Simulation summary

crystal & symmetry & system & measured & theory & remark & calculated smallest direct gap [eV] \\
\hline
PbSnCl$_4$ & P4/nmm & - & - & r²SCAN+rVV10 & - & 2.551 \\
high quartz (silica) & - & biaxially strained by -1% in the (10$\bar{1}$0) plane & unstrained SiO2 (P42/mnm): optical gap 8.75 eV (single crystal, 290 K, optical absorption threshold) & DFT (r2SCAN) & - & 6.539 \\
Ag2MgC2O6 & R-3 & on the lattice of Na2MgC2O6 & - & PW91 & - & 1.740 \\
β-Ge3N4 & P63/m & +1.5% biaxial strain in the (0001) plane & - & PBE0@PBE & - & 3.801 \\
HfSnS$_4$ & - & nanosheet & - & hybrid DFT (HSE06) & - & 1.963 \\
beta-silicon nitride & - & biaxially strained by -0.8% in the (11$\bar{2}$0) plane & unstrained Si3N4 (γ, spinel, Fd-3m): band gap 5.05 eV (direct) & DFT (PBEsol) & - & 4.501 \\
Li$_2$AuCl$_3$ & P$\bar{3}$m1 & - & - & HSEsol & - & 3.267 \\
Pb$_2$BrI$_3$ & P3m1 & - & - & HSE06@PBE & - & 2.840 \\
alpha-tungsten trioxide & P4/nmm & +1% [110] uniaxial strain & unstrained WO3 (P21/c): smallest direct gap 3.5 eV (direct optical gap, photoelectrochemical) & DFT (PBE) & - & 0.589 \\
Y2Ga5N7 & R-3m & - & - & DFT (PBEsol) & - & 1.158 \\
HfZrSe$_4$ & I$\bar{4}$m2 & - & - & HSEsol & doubtful: the step to a band edge, which was taken from another method's bands, may not hold here & 0.580 \\
PbMgSSe & Pm & - & - & HSEsol & - & 0.532 \\
SrAg$_4$PbO$_4$ & C2 & +3% equibiaxial strain in (010), other strain components zero & - & DFT (r2SCAN) & - & 2.313 \\
CsCl-type cesium iodide & - & biaxially strained by -2.4% in the (110) plane & unstrained CsI (CsCl type, Pm-3m): band gap 6.1 eV (mostly low-temperature values) & DFT (PBE) & - & 3.781 \\
Sb$_2$Se$_2$Te & R$\bar{3}$m & -1% [1$\bar{1}$00] uniaxial strain & - & HSE06@PBE & - & 0.437 \\
WMoTe$_4$ & - & nanosheet & - & revPBE & - & 1.182 \\
Hg$_3$ZnS$_2$Se$_2$ & Cm & - & - & HSE03 & - & 0.427 \\
Si$_5$Ge$_4$Sn & R3m & at 4 GPa & - & LAK & doubtful: the gap is so narrow that the bands may be crossed or inverted & 0.390 \\
InAlN$_2$ & P3m1 & - & Al0.5In0.5N (alloy, wurtzite, P63mc): optical gap 2.56 eV (film, sputtered on sapphire, degenerate n-type 10^20-10^21 cm-3, Burstein-Moss shifted) & GW (G0W0@PBE) & - & 1.899 \\
Ga$_2$AlP$_3$ & I$\bar{4}$m2 & - & - & PBE0@PBE & - & 3.167 \\
NaCl-type thallium bromide & - & - & TlBr (CsCl structure, Pm-3m): smallest direct gap 3.02 eV (4.2 K, X6+ to X6-) & PBEsol0 & - & 3.117 \\
HfZrGe$_2$O$_8$ & P422 & biaxially strained by -1.2% in the (001) plane & - & HSE06@PBE & - & 5.835 \\
AsF$_5$ (arsenic pentafluoride) & I4/m & at 1.5 GPa & - & HSE06@PBE & - & 6.223 \\
Mg$_2$HfZrO$_6$ & P4/mmm & - & - & HSE06@PBE & - & 2.631 \\
wurtzite magnesium telluride & P6$_3$mc & biaxially strained by +2% in the (11$\bar{2}$0) plane & unstrained MgTe (β, wurtzite, P63mc): band gap 3.49 eV (direct) & HSE03 & - & 2.845 \\
BeSeO$_4$ (beryllium selenate) & I$\bar{4}$ & constrained to the BeSO$_4$ lattice & - & LAK & - & 5.652 \\
Sc$_4$InN$_5$ & R$\bar{3}$m & - & - & DFT (PBE) & - & 1.408 \\
CdMgZn$_2$Te$_4$ & Pmm2 & +4.5% strain along the [010] axis, no transverse cell relaxation & - & GLLB-SC & - & 1.615 \\
InScN$_2$ & P3m1 & at 3 GPa & - & GW (G0W0@PBE) & - & 2.216 \\
MgZn2S3 & P3m1 & +2% biaxial strain in the (0001) plane & - & mBJ & - & 3.937 \\
GeSSe & Cc & -1% [001] uniaxial strain & - & hybrid DFT (HSE06) & - & 2.904 \\
hexagonal GST-147 & - & biaxially strained by -1.5% in the (0001) plane & - & DFT (LDA) & doubtful: the gap is so narrow that the bands may be crossed or inverted & 0.136 \\